- Th2N2BrCl (space group P21/m): PBEsol cell volume per atom 19.6 A^3/atom
- Mg$_2$PtO$_4$ (space group Imma, No. 74): PET-MAD-S 1.6 (machine-learned potential) cell volume per atom 11.1 A^3/atom
- ordered Mg$_{0.5}$Zn$_{0.5}$Se (space group P$\bar{4}$m2, No. 115), +1% isotropic strain within the (100) plane: LAK cell volume per atom 25.5 A^3/atom
- FePtSb (space group P-62m), at 4 GPa: MACE-MPA-0 (machine-learned potential) cell volume per atom 16.6 A^3/atom
- Ga$_6$PAs$_2$Sb$_3$ (space group Pm, No. 6), uniaxial strain ε = +0.5% along [010]: PBEsol cell volume per atom 25.2 A^3/atom
- ordered Mg$_{0.5}$Zn$_{0.5}$O (space group R$\bar{3}$m, No. 166), uniaxial strain ε = +1.2% along [0001]: PBE+D3 cell volume per atom 9.8 A^3/atom
- VSnS$_4$ (space group P2/m, No. 10), -0.75% isotropic strain within the (100) plane: PBE+D3(BJ) (remark: not the ground state) cell volume per atom 19.3 A^3/atom
- elpasolite Rb$_2$KVF$_6$, uniaxial strain ε = -1.2% along [111]: PBEsol cell volume per atom 17.3 A^3/atom [experiment: unstrained Rb2KVF6 (Fm-3m): volume = 17.36 Å³/atom (diffraction)]